Calculations on Cl_S (site 4 of 7) in ordered InSe0.125S0.875 (Pm, monoclinic) (1 in 14) with r2SCAN+D3(BJ)-ATM yield a calculated maximum gap around the Fermi energy of 0.614 eV and a calculated energy gap between occupied and unoccupied states of 0.000 eV.
Calculations on Fe_Co (3-fold site) in Co2Rb5O4 (P-1, triclinic) (1 in 8) with HSE06 (remark: doubtful) yield a calculated maximum gap around the Fermi energy of 2.287 eV.
With PBEsol, we obtain for a neutral Cd vacancy (site 1 of 2) in Cd3Zn2Te5 (I-4m2) (30-atom cell) a calculated maximum gap around the Fermi energy of 0.845 eV and a calculated energy gap between occupied and unoccupied states of 0.000 eV. Experiment gives Zn0.40Cd0.60Te (alloy, F-43m) a band gap of 1.84 eV (film, 4.5 K, exciton photoluminescence plus binding energy).
Calculations on GaIn3P2As2 (R3m, rhombohedral) with B3LYP (remark: doubtful: the k-mesh, or the interpolation on it, may be too coarse) yield a calculated maximum gap around the Fermi energy of 0.623 eV and a calculated energy gap between occupied and unoccupied states of 0.623 eV.
With LDA, we obtain for Cd_Si (site 3 of 4) in 8H-silicon carbide (P6_3mc, hexagonal) (3.12% Cd) (remark: doubtful: the moment doesn't fit the electron count, so bands are partly filled on this k-mesh) a calculated maximum gap around the Fermi energy of 0.765 eV and a calculated energy gap between occupied and unoccupied states of 0.000 eV. In the lab, undoped SiC (8-layer polytype, P63mc) shows a band gap of 2.8 eV (optical).
With SCAN+rVV10, we obtain for GaIn2BP4 (Pm, monoclinic) a calculated maximum gap around the Fermi energy of 0.491 eV and a calculated energy gap between occupied and unoccupied states of 0.491 eV.
With B3PW91, we obtain for Rb_Tl (8-fold site) in CoTl3Cl5 (I4/mcm, tetragonal) (1 in 12) a calculated maximum gap around the Fermi energy of 3.847 eV, a calculated energy gap between occupied and unoccupied states of 3.847 eV, a total spin magnetic moment of the cell of 12 Bohr magnetons and a highest spin moment of any atom of 2.600 Bohr magnetons.
With DSH, we obtain for Zn4Mg3O7 (C2, monoclinic) a calculated maximum gap around the Fermi energy of 5.109 eV and a calculated energy gap between occupied and unoccupied states of 5.109 eV.
Calculations on Ba2FeTaO6 (barium iron tantalate) (Fm-3m, cubic) with MN15 (remark: not the ground state) yield a calculated maximum gap around the Fermi energy of 4.446 eV, a calculated energy gap between occupied and unoccupied states of 4.446 eV and a highest spin moment of any atom of 4.247 Bohr magnetons.
With HSE06, we obtain for Pt_Ag in Bi2Ag3Rb2Cs (R-3m, rhombohedral) (1 in 12) a calculated maximum gap around the Fermi energy of 0.713 eV, a calculated energy gap between occupied and unoccupied states of 0.351 eV, a total spin magnetic moment of the cell of 1 Bohr magnetons and a highest spin moment of any atom of 0.329 Bohr magnetons.
Calculations on Ga substituting for Cd (site 3 of 8) in Cd4SSe3 (P3m1) (1 in 24) with r2SCAN (remark: doubtful) yield a calculated maximum gap around the Fermi energy of 0.771 eV.
With LDA, we obtain for 2H beta-gallium selenide a calculated maximum gap around the Fermi energy of 0.770 eV and a calculated energy gap between occupied and unoccupied states of 0.770 eV. As measured, it has a band gap of 2.0 eV.